Compound; Symmetry; Case; Method; Remark; Result; measured
NaLiSe; F-43m, #216; (110) facet, 9.2 Å film; SCAN; doubtful: the cells may differ in a second way, such as a distortion that only some of them made, so their differences needn't come from the stated change; ionization potential 4.6 eV; -
α-cristobalite germania; -; -; HSE03; -; calculated direct gap E_g,dir 4.829 eV; GeO2 (rutile, P42/mnm): band gap 4.68 eV (10 K, optical absorption)